First-principles data

Compound  Space group  Method  Result  expt.
CuSb6Th3  P4/nmm, No. 129  r²SCAN  density 8.98 g/cm³; energy above competing phases 32 meV/atom; cohesive energy 4.52 eV/atom; states at Fermi level 0.36 per eV per atom  -
cubic perovskite CsI3Sn  -  HSE  volume 49.1 Å³ per atom  CsI3Sn (Pnma): volume = 43.59 Å³/atom (300 K, diffraction)
Ca3Cs2Sb4Sn  P4_2/mcm, No. 132  GGA-PBE  theoretical band gap 0.43 eV  -
KCuThS3  Cmcm  r²SCAN+rVV10  density 4.88 g/cm³; energy above competing phases -19 meV/atom; cohesive energy 5.12 eV/atom  -